Calculated properties

According to r²SCAN, CdGeTeO6 (0001) [P312] has an ionisation energy of 6.89 eV. At the Boltzmann equation in PET-MAD, on a structure that the potential relaxed and DFT didn't level, Si5C2N4 [P31m] (temperature: 300, grain: 20) shows a relative coherence contribution to the lattice thermal conductivity at room temperature (BTE, machine-learned potential) of 0.16 %, a fraction of the scattering of heat-carrying phonons arising from four-phonon (4ph) processes at room temperature in a Boltzmann transport calculation with a machine learning interatomic potential (MLIP) of 1.6 %, a cutoff MFP giving half of the total lattice thermal conductivity at room temperature by the BTE with a machine-learned force field of 620.2 nm, a lattice contribution to the a-axis thermal conductivity at room temperature (MLFF + BTE) of 176.39 W m⁻¹ K⁻¹, a κ_ph,b (300 K, MLIP + BTE) of 176.39 W m⁻¹ K⁻¹ and a lattice thermal conductivity along the c axis at room temperature (BTE, MLIP) of 195.52 W m⁻¹ K⁻¹. According to r²SCAN+rVV10, Pb4HfS6 [R-3c] has a net spin moment of 0.00 μB/atom. At the r²SCAN level, SrCa2Zn4ON4 (11-20) [R3m] shows a surface energy σ of 1.41 J m⁻². According to r²SCAN+rVV10, CsRbCdSiSe4 [Pca2_1] has an atomic volume of 31.4 Å³ per atom. At the r²SCAN level, BaCa2Cd6P6 [P-31m] shows an atomic volume of 23.6 Å³ per atom. At the r²SCAN level, MgRuSe4 [P21/c] shows a crystal density of 6.11 g/cm3, an energy relative to competing phases of 70 meV/atom and a cohesive energy (E_coh) of 3.71 eV/atom. At the HSEsol level, ZnBeTe2 [I-42d] shows an ε(0) of 9.1. At the r²SCAN level, BeGeP2 [I-42d] (temperature: 300) shows a phonon thermal conductivity along the c axis at room temperature from r2SCAN Boltzmann transport calculations of 70.06 W m⁻¹ K⁻¹. At the r²SCAN level, dysprosium monobismuthide (DyBi) [Fm-3m] shows an atomic volume of 31.2 Å³ per atom. At the r²SCAN level, SrMgCoH6 [P4/nmm] shows an α_sol (flat surface) of 70 %, a visible light transmittance of a film 200 nm thick of 3 %, a localized surface plasmon resonance quality factor −ε_1/ε_2 at 555 nm of 0.00 and a spectral reflectance at 555 nm of 13 %. At the r²SCAN level, bismuth pyrotitanate (Bi2Ti2O7) [P2_1] shows a formation energy from the elements of -2.41 eV/atom. At the full matrix elements in PBEsol, on HSE06's bands level, ordered Mg0.75Hg0.25S [P-43m] shows an electron mobility calculated with full electron–phonon matrix elements of 210 cm²/(V s) and a μ_p (full-matrix-element calculation) of 10 cm²/(V s). According to r²SCAN, LiGe (001) [I4_1/amd] has a surface energy σ of 0.36 J m⁻². According to PBEsol, Zr2O3 [Pmc21] has a net spin moment of 0.00 μB/atom. At the r²SCAN level, ordered W0.5Mo0.5I2 [Cmc2_1] (temperature: 600, carriers: holes, doping: 19) shows an AMSET hole mobility along the second-best axis at 600 K of 0.0 cm²/(V s), a POP share of the total hole scattering rate at 600 K (pure crystal) of 87 %, a 1/τ_POP (holes, pure crystal, 600 K) of 184.7 per ps, a hole drift mobility μ computed using AMSET at a carrier density of 10¹⁹ cm⁻³ and 600 K of 0.0 cm²/(V s), a p-type conductivity at p = 10¹⁹ cm⁻³ and 600 K (AMSET) of 0.00 S/cm and a doping-optimised p-type AMSET power factor along the most favourable axis at 600 K of 0.9 μW/(cm K²). According to HSE06, ordered Cd0.25Zn0.75Se [P2_1] has a calculated E_gap of 2.22 eV. As measured, Cd0.25Zn0.75Se (alloy, F-43m) has a band gap of 2.46 eV (film, 15 K, photoluminescence). According to r²SCAN, the (10-14) surface of Na2TiF6 [R3] has a surface energy σ of 0.33 J m⁻². At the r²SCAN level, Ga2TeSeCl2 [P2_1] shows a crystal density of 4.07 g/cm3, an energy relative to competing phases of 4 meV/atom and a cohesive energy (E_coh) of 3.12 eV/atom. According to r²SCAN, TiTaMo [C2/m] has a shear modulus of elasticity of 73 GPa and a Young's modulus (Y) of 195 GPa. At the r²SCAN level, Fe3Ga2Te3 [P-3m1] shows a shear modulus of elasticity of 15 GPa and a Young's modulus (Y) of 39 GPa. At the r²SCANh level, Ge2Si [P4_32_12] shows an atomic volume of 19.9 Å³ per atom. At the r²SCAN0 level, Rb3ReO5 [P2/c] shows a formation energy from the elements of -1.85 eV/atom. According to r²SCAN, D019 Mn3Ge has a net spin moment of 0.66 μB/atom. As measured, Mn3Ge (D0_22, I4/mmm) has a saturation moment per atom of 0.23 μB (298 K, composition Mn3.4Ge). At the r²SCAN+rVV10 level, ordered NaSr0.5Ca0.5HgBi [I-42d] shows a bulk modulus B of 32 GPa. At the r²SCAN level, Sr2Mg2Ta3Fe2Ni2Sb5S2 [I-4m2] shows a crystal density of 7.40 g/cm3, a cohesive energy (E_coh) of 4.55 eV/atom and a density of states at the Fermi energy of 0.174 per eV per atom. At the phonons alone in PBEsol, at 300 K level, NbGaSi [Cmcm] shows an electron mean free path λ (300 K) of 15.3 nm. At the Boltzmann equation in PET-OMat, on a structure that the potential relaxed and DFT didn't level, Pt2VO6 [I4/m] (temperature: 300, grain: 50) shows a direction-averaged lattice thermal conductivity at room temperature from the phonon BTE with a machine-learning interatomic potential of 27.23 W m⁻¹ K⁻¹, a maximum directional lattice thermal conductivity κ_lat at room temperature (BTE with MLIP force constants) of 46.38 W m⁻¹ K⁻¹, a smallest eigenvalue of κ_lat (ML potential, phonon BTE, T = 300 K) of 17.65 W m⁻¹ K⁻¹, a ratio of maximum to minimum directional lattice thermal conductivity at room temperature from the Boltzmann transport equation with a machine learning interatomic potential of 2.63, an average isotopically pure lattice thermal conductivity at room temperature (BTE, machine-learning potential) of 27.38 W m⁻¹ K⁻¹ and an average phonon linewidth-to-frequency ratio at room temperature from the Boltzmann transport equation with a machine-learned interatomic potential of 0.53 %. According to r²SCAN, Ca6Ta7N14 (10-11) [R-3] has a work function Φ of 2.36 eV. At the r²SCAN level, Ba2Ge [P-62m] shows a crystal density of 4.97 g/cm3, an energy relative to competing phases of 36 meV/atom, a cohesive energy (E_coh) of 3.26 eV/atom and a density of states at the Fermi energy of 0.02 per eV per atom. According to r²SCAN, NiAs-type vanadium monophosphide [P6_3/mmc] has a net spin moment of 0.00 μB/atom. According to r²SCAN, the (010) surface of LiNbMoO6 [Pbcn] has an ionisation energy of 8.14 eV.